Computed values

Compound & Space group & System & lab value & Method & Result \\
\hline
(20-1) monoclinic Mg$_{2}$TeO$_{5}$ surface & No. 15 & - & - & DFT-r2SCAN & surface formation energy 1.39 J/m² \\
NaYO2 & C2/c & - & - & DFT-HSE06 & calculated band gap 5.99 eV \\
tetragonal VMnGa$_{5}$ & No. 127 & - & - & DFT-r2SCAN & heat of formation -0.18 eV atom⁻¹ \\
monoclinic MnFe$_{6}$Al$_{3}$ & No. 11 & - & - & DFT-r2SCAN & ρ 6.24 g/cm3; E$_{hull}$ (compound itself excluded from the hull) 69 meV per atom; atomization energy per atom 4.35 eV atom⁻¹; DOS at the Fermi level 0.49 per eV per atom \\
orthorhombic Ca$_{3}$Pd & No. 62 & - & - & DFT-r2SCAN & heat of formation -0.42 eV atom⁻¹ \\
tetragonal Ba$_{3}$Sc$_{2}$O$_{5}$Te & No. 123 & - & - & DFT-r2SCAN & G 48 GPa; E-modulus 120 GPa \\
cubic BaSnO3 & Pm-3m & (100) surface & - & DFT-r2SCAN & surface formation energy 1.21 J/m² \\
antiperovskite Cr3GaN & Pm-3m & no spin & - & DFT-r2SCAN & heat of formation -0.11 eV atom⁻¹ \\
rhombohedral MgHfO$_{3}$ (magnesium hafnate) & No. 161 & (02-21) surface plane & - & DFT-r2SCAN & surface formation energy 1.99 J/m² \\
2H-barium cobaltite & - & - & - & DFT-r2SCAN & relative increase in magnetic moments upon 1% volume expansion 0.07 % \\
LiPdH3 & Pm-3m & (100) surface & - & DFT-r2SCAN & work function φ 3.59 eV \\
tetragonal Tc$_{2}$FeB$_{2}$ & No. 127 & - & - & DFT-r2SCAN & mean atomic volume 10.1 Å³/atom \\
monoclinic Ca$_{5}$Si$_{2}$N$_{6}$ & No. 15 & - & Ca5Si2N6 (C2/m): volume = 14.34 Å³/atom (293 K, diffraction) & DFT-r2SCAN & mean atomic volume 14.2 Å³/atom \\
AgCuF3 & P21/c & - & - & r2SCAN+U+rVV10 & compression modulus 91 GPa \\
orthorhombic ZrSn$_{2}$Se$_{4}$ & No. 55 & - & - & r2SCANh & calculated band gap 1.38 eV \\
In3O4 & Fd-3m & - & - & DFT-r2SCAN & ρ 6.82 g/cm3; E$_{hull}$ (compound itself excluded from the hull) 117 meV per atom; atomization energy per atom 4.30 eV atom⁻¹; DOS at the Fermi level 0.19 per eV per atom \\